We ran vdW-DF2 on trigonal Sn$_{2}$Pb$_{3}$MgSe$_{6}$ in P3m1 (remark: without LO-TO splitting) and found that its highest zone-center phonon frequency is 207 cm⁻¹. We ran r2SCAN+rVV10 on orthorhombic FeRuIrMgC in Pmmm (remark: not the ground state) and found that its formation energy is 0.0 eV per atom. We ran DFT (PBEsol) on orthorhombic Ca$_{2}$CdSbBi in Cmc2$_{1}$ and found that its volume is 29 Å³ per atom. We ran MACE-MPA-0 (machine-learned potential) on SiZr3SnO10 in R3m and found that its volume is 11 Å³ per atom. We ran HSE06 hybrid DFT on Ba3Pb2Nb4O15 in P3m1 and found that its calculated smallest direct gap is 4.256 eV. When NiAs-type BeSe (P = 8 GPa) is calculated with HISS, the calculated band gap is 1.2 eV. Experimentally, BeSe (adamantine, F-43m) at ambient pressure has a band gap of 4.3 eV (300 K). We ran DFT (PBEsol) on rhombohedral Al$_{6}$GaSb$_{4}$As$_{3}$ in R3m ((0001) biaxial strain, ε$_{∥}$ = +3%, ε$_{⊥}$ = 0) (remark: doubtful: the gap is so narrow that the bands may be crossed or inverted) and found that its calculated band gap is 0.1 eV. We ran HSE06 hybrid DFT on tetragonal Zn$_{2}$Fe$_{2}$LaC in P4/mmm (using the LaRu$_{2}$Zn$_{2}$C cell parameters) and found that its elastic constant C44 is 63.81 GPa and its largest spin moment on one atom is 2.979 μB. When orthorhombic Al$_{4}$CO$_{4}$ in Cmc2$_{1}$ (uniaxially strained by +1% along [100], zero transverse strain) is calculated with r2SCANh, the onset of strong absorption (10 per μm) is 5.886 eV, the reflectance at 589 nm is 7.689 %, the refractive index at 589 nm is 1.767, the extinction coefficient at 589 nm is 0.000, the refractive index at 193 nm is 2.188 and the extinction coefficient at 193 nm is 0.198. Measurements on unstrained Al4CO4 (orthorhombic) find a refractive index of 1.985 (at 589 nm, least principal value). When orthorhombic Al$_{2}$Hg$_{2}$FeMn$_{3}$ in Fmmm is calculated with r2SCAN meta-GGA (remark: doubtful), the volume is 16 Å³ per atom. We ran MACE-MPA-0+D3(BJ) (machine-learned potential) on rhombohedral In$_{2}$BaO$_{4}$ in R$\bar{3}$m and found that its bulk modulus is 79 GPa. We ran DFT (PBEsol) on tetragonal Al$_{2}$CuRh$_{4}$Cr in P4/mmm and found that its formation energy is -0.5 eV per atom. We ran rev-vdW-DF2 on trigonal ordered In$_{0.75}$Ga$_{0.25}$Se in P3m1 and found that its formation energy is -0.5 eV per atom. We ran MS-PBEl on cubic ZnIr$_{2}$Mn in Fm$\bar{3}$m (remark: not the ground state) and found that its density of states within about 0.2 eV of the Fermi level is 0.648 states/eV per atom, its mean Fermi velocity is 2.998 10⁵ m/s, its spin polarisation near the Fermi level is 87.64 % and its largest spin moment on one atom is 3.064 μB. We ran SevenNet-0 (machine-learned potential) on palmierite-type Nb$_{2}$Ba$_{3}$O$_{8}$ in R$\bar{3}$m and found that its volume is 18 Å³ per atom. Experiment gives it a volume of 17.29 Å³/atom (diffraction). We ran PET-MAD-S 1.6 (machine-learned potential) on tetragonal GaCu$_{2}$Sc$_{2}$ in P4/mbm and found that its elastic constant C44 is 43.20 GPa, its Poisson's ratio (Hill average) is 0.330, its longitudinal speed of sound in a polycrystal is 4.715 km/s, its transverse speed of sound in a polycrystal is 2.377 km/s and its elastic Debye temperature is 309.7 K.